Calculated properties

[DFT (PBEsol)] SrFe2ZrO6 (P4/mmm, no. 123), at a pressure of 12 GPa: lattice parameter along the a axis = 3.638 angstrom, c-axis length = 7.334 angstrom, crystal density = 6.611 g/cm³, average nearest-neighbour interatomic distance = 1.964 angstrom, average of the 6 shortest interatomic distances from the Fe site = 1.841 angstrom
[MACE-MPA-0 (machine-learned potential)] L12 Pt3Sn, at a pressure of 2.5 GPa (remark: without LO-TO splitting): maximum zone-center phonon frequency (no LO-TO splitting) = 167 1/cm
[DFT (PBE)] fcc copper: V/N = 12.0 A^3/atom [experiment: volume = 11.49 Å³/atom (180 K, diffraction)]
[optB88-vdW] Cd3HgZn2S6 (P3m1): me* = 0.11 m₀
[PET-OMAD-S (machine-learned potential)] GaAl3P2As2 (P3m1, no. 156): formation energy from the elements = -0.46 eV atom⁻¹
[DFT (PBEsol)] BaSrTi2O6 (BST 50/50) (Cm, no. 8), under uniaxial strain of -0.5% in the [010] direction: energy difference ΔE with respect to the unstrained lattice = 0.237 meV atom⁻¹, σ_uniaxial (tensile > 0) = -1.187 GPa
[GLLB-SC] InAlP2 (P3m1, no. 156), (0001) biaxial strain, ε = -0.5%: theoretical bandgap = 2.40 eV [experiment: Al0.5In0.5P (alloy, F-43m): smallest direct gap = 2.61 eV (film, 6e+17 carriers per cm³, p-type cladding layer in laser structure, photoreflectance)]
[DFT (PBE)] K2CdSe2O6 (R-3m, no. 166), (0001) biaxial strain, ε = -1%: V/N = 16.9 A^3/atom [experiment: unstrained K2CdSe2O6 (R-3m): volume = 16.14 Å³/atom (298 K, diffraction)]
[PET-OMat-S (machine-learned potential)] Nd2Li3Ag (R-3m, no. 166), under uniaxial strain of +1% in the [0001] direction: energy difference ΔE with respect to the unstrained lattice = 0.272 meV atom⁻¹, σ_uniaxial (tensile > 0) = 0.336 GPa
[DFT (PBE)] NbP (niobium monophosphide) (P-6m2, no. 187): density of states within about 0.2 eV of the Fermi energy = 0.265 states/eV per atom, mean magnitude of the group velocity on the Fermi surface = 3.068 10⁵ m/s
[optB88-vdW] HgHfCO (P3m1, no. 156): V/N = 17.2 A^3/atom
[DFT (PBE)] CdZnSSe (Cm, no. 8), (010) biaxial strain, ε = -3%: me* = 0.11 m₀
[DFT (PBE)] Ta2Co (I4/mcm, no. 140): density of states within about 0.2 eV of the Fermi energy = 0.868 states/eV per atom
[DFT-LDA] HgMgS2 (P3m1, no. 156): V/N = 23.3 A^3/atom
[DFT (PBE)] Al3PAs2 (I-4m2, no. 119): crystal density = 3.204 g/cm³, average nearest-neighbour interatomic distance = 2.439 angstrom, lattice parameter along the a axis = 4.001 angstrom, c-axis length = 16.95 angstrom, average of the 4 shortest interatomic distances from the Al site = 2.449 angstrom
[DFT (PBE)] Ba3CrN3 (P63/m, no. 176), at a pressure of 5 GPa: lattice parameter along the a axis = 7.983 angstrom, c-axis length = 5.432 angstrom, crystal density = 5.606 g/cm³, average nearest-neighbour interatomic distance = 2.171 angstrom, average of the 5 shortest interatomic distances from the Ba site = 2.855 angstrom [experiment: Ba3CrN3 (P63/m) at ambient pressure: a = 8.201, c = 5.497 Å (single crystal, single-crystal X-ray diffraction)]
[DFT (PBEsol)] InGaO3 (R32), +2% biaxial strain in the (0001) plane: V/N = 11.5 A^3/atom [experiment: unstrained InGaO3 (P63/mmc): volume = 11.42 Å³/atom (diffraction)]
[rigid-ion Morse (force field)] anatase TiO2 (I41/amd), -2% uniaxial strain along [001]: V/N = 11.3 A^3/atom [experiment: unstrained TiO2 (I41/amd): volume = 11.17 Å³/atom (diffraction)]
[DFT (PBE)] HfTiO4 (hafnium titanate) (P2/c, no. 13) (remark: doubtful: the differences between the cells may be largely numerical noise or rounding): me* = 3.48 m₀
[r²SCANh] ScGe2SbSe5 (P3m1), -2.25% biaxial strain in the (0001) plane, other dimensions held: theoretical bandgap = 0.77 eV
[MS2] Ti3Mo3C2N4 (P3m1, no. 156), fixed Hf3Mo3C2N4 cell: theoretical bandgap = 0.00 eV
[PBE0@PBE] BaPbHf2O6 (P4/mmm, no. 123): theoretical minimum vertical band gap = 5.729 eV
[GFN1-xTB (tight binding)] NbPt2Se6 (P-3m1, no. 164), sheared by +5.4% between the [1-100] and [0001] axes: density of states within about 0.2 eV of the Fermi energy = 0.979 states/eV per atom, energy difference ΔE with respect to the unstrained lattice = -14.79 meV atom⁻¹, shear stress τ = 0.637 GPa
[DFT (PBE)] Zn7S2Se5 (R3m, no. 160): lattice parameter along the a axis = 3.998 angstrom, c-axis length = 68.58 angstrom, crystal density = 4.810 g/cm³, average nearest-neighbour interatomic distance = 2.431 angstrom
[PBE+D3(BJ)] WTaSe3Te (P3m1, no. 156), under uniaxial strain of -1.6% in the [11-20] direction: lattice parameter along the a axis = 3.394 angstrom, c-axis length = 13.02 angstrom, crystal density = 9.427 g/cm³, average nearest-neighbour interatomic distance = 2.591 angstrom, minimum first-shell coordination distance d_min of Se = 2.548 angstrom, longest center-to-vertex distance in the Se coordination polyhedron = 2.576 angstrom
[DFT (r2SCAN)] H2ZnO2, 2D sheet, biaxial strain ε∥ = +0.5%: lowest Γ-point phonon frequency excluding acoustic modes (imaginary reported as negative) = 226.9 1/cm
[PBE+D3(BJ)] MgCd7Se3Te5 (Cm), +1% uniaxial strain along [010]: theoretical bandgap = 0.63 eV
[GW (G₀W₀@PBEsol)] WO3 (Pm-3m): theoretical minimum vertical band gap = 2.190 eV [experiment: WO3 (P21/c): smallest direct gap = 3.5 eV (direct optical gap, photoelectrochemical)]
[optB88-vdW] W4Se3Te5 (Pm, no. 6), +1.5% biaxial (001) strain at constant perpendicular cell length: density of states within about 0.4 eV of the Fermi energy = 0.276 states/eV per atom, energy difference ΔE with respect to the unstrained lattice = 6.741 meV atom⁻¹, mean biaxial stress (tension positive) = 2.653 GPa
[HSEsol] VSnTe4 (P2/m, no. 10): maximum local spin moment = 1.836 μ_B
[DFT (PBE)] M'-lutetium orthotantalate, (001) biaxial strain, ε = +3%: directionally averaged hole effective mass (harmonic mean) = 2.197 m₀
[DFT-LDA] ScAlN2 (R-3m, no. 166): V/N = 9.5 A^3/atom